Compound; Symmetry; System; experiment; Method; Remark; Result
half-Heusler SnCuMg; -; -; volume = 20.09 Å³/atom (diffraction); PBEsol; -; atomic volume 19.4 Å3/atom
CClF3; Cmc21, No. 36; -; -; the Bethe-Salpeter equation for an X-ray absorption spectrum (on r2SCAN's bands); -; BSE absorption cross-section at the first C K-edge peak 6.00 Mb
NdNa3Br6(0001); R-3, No. 148; -; -; r2SCAN+rVV10; -; E_surf 0.20 J/m²
AlGaN2; Pmn21, No. 31; temperature: 300; -; Boltzmann equation in PET-MAD, on a structure that the potential relaxed and DFT didn't; -; "average κ_L at 300 K (MLIP, BTE) 100.76 W/m-K; κ_ph at 300 K along the most thermally conductive direction, from the BTE using a machine learning potential (MLP) 126.25 W/m-K; lattice thermal conductivity along the least conductive direction at 300 K (BTE, machine-learned potential) 83.32 W/m-K; ratio of largest to smallest principal lattice thermal conductivity at 300 K from the phonon Boltzmann equation with a machine-learnt potential 1.52; mean phonon thermal conductivity κ_ph at 300 K for isotopically pure material (Boltzmann transport, machine-learned force field) 107.21 W/m-K; avg. phonon linewidth/frequency (300 K, BTE, ML potential) 0.30 %"
YNaSiO4; Pnma, No. 62; -; -; HSE06; -; "computed smallest direct band-gap energy E_g,dir 6.25 eV; computed E_g (with SOC) 6.08 eV"
Al2GaN3; Cm, No. 8; -; -; G0W0 from r2SCAN (with r2SCAN's spin-orbit coupling added); -; "minimum vertical band gap from one-shot GW with spin-orbit coupling 5.26 eV; computed direct QP gap minus fundamental QP gap (G_0W_0, SOC included) 0.00 eV"
Al4Ti2C5; R-3m, No. 166; -; -; r2SCAN; -; "charge-current spin polarization P_j (majority spin positive) 0.00 %; smallest principal plasma frequency 0.77 eV; maximum plasma frequency over all directions 3.11 eV; ρλ product 32.1 10⁻¹⁶ Ω m²; resistivity times electron mean free path along the axis where the product is smallest 22.2 10⁻¹⁶ Ω m²; resistivity–mean free path product along the least favorable axis 287.8 10⁻¹⁶ Ω m²"
β-V2Cu2O7; -; -; -; r2SCAN+U with the gap of HSE06, with independent particles; -; "k (film, λ = 365 nm) 0.00; n_film(365 nm) 2.39"
AgMgGaSe3; Cm; -; -; r2SCAN+rVV10; -; computed bandgap 0.72 eV
Ni4YGe2; Pnma, No. 62; -; -; r2SCAN; -; "min. optical phonon freq. 32 1/cm; maximum phonon frequency ω_max at the Gamma point (no NAC) 285 1/cm; frequency ω for in-phase motion of yttrium and its periodic copies 156.9 1/cm"
Sc9Ga3O2; P-3m1; -; -; r2SCAN; -; atomic volume 17.8 Å3/atom
ZnPd6Zr; P4/mmm, No. 123; -; -; r2SCAN; -; bulk elastic modulus 175 GPa
ScCoSi; Pnma; -; -; r2SCAN+rVV10; -; formation energy from the elements -0.79 eV atom⁻¹
Nb2O2(Se2O5)(SeO3)2; Pc; (110) surface; -; r2SCAN; may be polar; E_surf 0.49 J/m²
FeMgCaNaSi4O12; C2, No. 5; -; -; derived from displacements and Berry phases for the dielectric response (r2SCAN+U); -; average frequency of the IR-active modes 255 1/cm
Ga2NiZr6; P-62m, No. 189; -; -; r2SCAN, from the optical spectrum; -; Drude plasma frequency 3.89 eV
K2AsTe3; P21/c, No. 14; -; -; r2SCAN+rVV10; -; magnetic moment per atom 0.00 Bohr magnetons per atom
Ga2Te3; Cc, No. 9; -; -; HSE06+D3; -; atomic volume 29.6 Å3/atom
Sr3AsP2; P-62m, No. 189; -; -; r2SCAN+rVV10; -; computed smallest direct band-gap energy E_g,dir 1.34 eV
SnAl2Cl8(10-1); C2/c, No. 15; -; -; r2SCAN+rVV10; -; E_surf 0.17 J/m²
Ga2SiTe; I-42d, No. 122; -; -; r2SCAN; -; magnetic moment per atom 0.00 Bohr magnetons per atom
alpha-Li3BN2; -; gap: HSE06, wavelength: 589, thickness: 500; -; r2SCAN with independent particles and HSE06's gap, where absorption reaches 1 per μm; by direct transitions alone, 0.57 eV above the indirect gap; photon energy at which the absorption coefficient reaches 1 μm⁻¹ 5.24 eV
ZnSnB2O6(0001); R-3, No. 148; -; -; r2SCAN; -; ionization potential 6.46 eV
melilite-type CdBa2Ge2O7; -; -; -; r2SCAN; -; "lattice contribution to the thermal conductivity along a at 300 K (Boltzmann transport, r2SCAN functional) 1.39 W/m-K; b-axis κ_l at T = 300 K obtained by solving the BTE with the r²SCAN functional 1.39 W/m-K; lattice thermal conductivity κ_L in the c direction at 300 K from the phonon BTE with the r2SCAN functional 1.15 W/m-K; phonon mean free path at which the normalized cumulative κ_L reaches 0.5 (BTE with r2SCAN, T = 300 K) 17.6 nm; isotope-pure κ_ph at T = 300 K, averaged over directions (BTE, r2SCAN) 1.31 W/m-K; Γ_4ph/Γ_total of heat-carrying phonons at 300 K (r2SCAN, BTE) 14.9 %"
Tb2Al; Pnma; -; -; r2SCAN; 4f moments left out; magnetic moment per atom 0.00 Bohr magnetons per atom
Na2TiGeO5; P4/nmm; -; -; HSE06; -; computed bandgap 5.33 eV
Zr3O(11-22); P6322, No. 182; -; -; r2SCAN; -; E_surf 1.97 J/m²
Ti3ZrSr4O12; I4mm, No. 107; -; -; HSE06; -; "ρ 5.18 g cm⁻³; decomposition energy (negative if stable) 21 meV/atom"
Ag3SrO4; Pm-3n, No. 223; -; -; HSE06; -; computed bandgap 0.00 eV
Rh5ZrY4; P4/mmm, No. 123; -; -; r2SCAN; -; redness minus yellowness (a* − b*) -5.0
Nb4TiBa3O15; Pc, No. 7; -; -; r2SCAN; -; formation energy from the elements -3.17 eV atom⁻¹
CeSrSi4; I-4m2, No. 119; -; -; r2SCAN; -; formation energy from the elements -0.54 eV atom⁻¹